DFT results

Compound; Space group; Case; experimental value; Method; Remark; Volume [A^3/atom]
C2H6Se6; P21/c, monoclinic; -; -; r²SCAN+D3(BJ)+SOC; -; 18.6
spinel Fe2CoO4; Fd-3m, cubic; -; -; DFT (PBEsol); doubtful; 9.2
Pt2Sn2TaSe10; P-3m1, trigonal; -0.8% [1-100] uniaxial strain; -; HSE06+D3(BJ); -; 21.7
CrHf2; C2/m, monoclinic; -; -; DFT (PBEsol); -; 17.8
TiPt2Se5Te; Cm; -; -; r²SCAN+rVV10; -; 23.5
YSH; P-6m2, hexagonal; -; -; DFT (PBEsol); -; 14.6
tetragonal CHN; -; 0.5 GPa; -; HSE06+D3; -; 13.0
SnGeSSe3; P21/m, monoclinic; +4.5% (100) biaxial strain; -; HSE06+D3; -; 25.4
Cu2Se; P-3m1, trigonal; -; Cu2Se (F-43m): volume 16.60 Å³/atom (diffraction); r2SCAN meta-GGA; -; 15.6
In3Pd2; P-3m1, trigonal; -1.2% (0001) biaxial strain; -; r2SCAN meta-GGA; -; 19.7
AuAg3La4; P4/mmm, tetragonal; 1 GPa; -; BEEF-vdW; -; 28.0
C20H12N4S4; C2/c; at 3 GPa; C20H12N4S4 (C2/c) at ambient pressure: volume 11.37 Å³/atom (293 K, diffraction); rVV10; -; 9.6
Zn7S3Se4; Imm2, orthorhombic; +0.5% (001) biaxial strain; -; DFT (PBEsol); -; 21.1
Mg6TeSe5; C2/m, monoclinic; -; -; DFT (PBEsol); -; 21.1
In2NP; P3m1; P3m1 order with 50% unlike pairs; -; r2SCAN meta-GGA; -; 20.4
Mn2Co21B6; Fm-3m; -; -; PET-OMat-S (machine-learned potential); -; 9.6
VTiHf4N4; Cm, monoclinic; -; -; MACE-MPA-0 (machine-learned potential); -; 12.9
ZnCuO2; P3m1, trigonal; -; -; DFT (PBEsol); -; 11.5
GaSc3; I4/mmm, tetragonal; -; -; DFT (PBEsol); -; 20.3
Ti2ZrRuN4; P-6m2; -; -; SevenNet-l3i5 (machine-learned potential); -; 10.7
CuCoTi; I4mm, tetragonal; +0.8% (001) biaxial strain; -; r2SCAN meta-GGA; -; 12.9
CrTa3Zr2; R-3m, rhombohedral; +2.4% [1-100] uniaxial strain; -; r2SCAN meta-GGA; -; 19.1
Zr2WSi2; P4/mbm; +1.6% biaxial strain in the (001) plane; -; TM; -; 17.1
LiBa2O2F; R-3m, rhombohedral; -; -; r²SCAN+rVV10; -; 21.1